DFT results

Pd4SnPbGe2 [Pm] (1 + 1 superlattice) was studied in DFT-LDA, where its volume equals 17.4 Å³ per atom.

orthorhombic CrNi3 [Pmmn, No. 59] was studied in DFT (PBE) (remark: not the ground state), where its volume equals 11.0 Å³ per atom.

monoclinic Fe2CoPt3NiRh [Pm, No. 6] (2 + 2 superlattice) was studied in SevenNet-0 (machine-learned potential), where its volume equals 13.4 Å³ per atom.

Within PET-OMat-S (machine-learned potential), monoclinic Sn4S2SeTe [Pm, No. 6] is found to have a volume of 28.8 Å³ per atom.

Within MACE-MPA-0 (machine-learned potential), D0a MoNi3 is found to have a volume of 12.0 Å³ per atom. In the lab, it shows a volume of 11.90 Å³/atom (diffraction).

Within r2SCAN+D3(BJ), B2 RbCl is found to have a volume of 29.6 Å³ per atom. Measurements on RbCl (Fm-3m) find a volume of 35.63 Å³/atom (diffraction).

Within PET-OMat-S (machine-learned potential), orthorhombic LaNiC2 [Amm2, No. 38] is found to have a volume of 14.0 Å³ per atom.

LaThZn4 [Pmmm] (1 + 1 superlattice) was studied in MACE-MPA-0 (machine-learned potential), where its volume equals 22.1 Å³ per atom.

trigonal Ga2InN3 [P3m1, No. 156] was studied in SevenNet-l3i5+D3(BJ) (machine-learned potential), where its volume equals 12.9 Å³ per atom.

orthorhombic In2AlGaAsSb3 [Pmm2, No. 25] (1 + 1 superlattice) was studied in DFT (PBE), where its volume equals 31.4 Å³ per atom.

Within r2SCAN meta-GGA, tetragonal CoNiSi4 [P4/mmm, No. 123] (1 + 1 superlattice) is found to have a volume of 12.6 Å³ per atom.

RbAu3PI [P3m1] was studied in AM05, where its volume equals 32.0 Å³ per atom.

rhombohedral BaSrCa2N2Cl2 [R3m, No. 160] (2 + 2 superlattice) was studied in PET-MAD-S 1.6+D3(BJ) (machine-learned potential), where its volume equals 21.6 Å³ per atom.

orthorhombic PdSi was studied in DFT (PBE), where its volume equals 15.1 Å³ per atom. Measurements on it find a volume of 14.51 Å³/atom (diffraction).

MgZnPI [Pc] (2 + 2 superlattice) was studied in DFT (PBEsol), where its volume equals 27.4 Å³ per atom.

Within DFT (PBEsol), MnCuCdIn [P4mm] is found to have a volume of 16.2 Å³ per atom.

Within PBE+D3(BJ), trigonal NbWSe2S2 [P3m1, No. 156] (2 + 2 superlattice) is found to have a volume of 19.2 Å³ per atom.

Within DFT (PBE), hexagonal BaSrMn2O6 [P-6m2, No. 187] (1 + 1 superlattice) is found to have a volume of 13.5 Å³ per atom.

CuAu-ordered Ga2PAs [P-4m2] was studied in MACE-MPA-0 (machine-learned potential), where its volume equals 22.2 Å³ per atom.

CdZn3Se2Te2 [P3m1] was studied in Stillinger-Weber (force field), where its volume equals 26.7 Å³ per atom.

Within DFT (PBEsol), rhombohedral Zn2AlInP2S2 [R3m, No. 160] (2 + 2 superlattice) is found to have a volume of 21.2 Å³ per atom.

Within MACE-MPA-0 (machine-learned potential), Ag2AlInTe4 [P2221] (2 + 2 superlattice) is found to have a volume of 33.4 Å³ per atom.

orthorhombic In6PNAs4 [Pmm2, No. 25] (1 + 1 superlattice) was studied in SevenNet-l3i5 (machine-learned potential), where its volume equals 26.3 Å³ per atom.

orthorhombic CaAlIn [Imma, No. 74] (1 + 1 superlattice) was studied in r2SCAN meta-GGA, where its volume equals 23.9 Å³ per atom.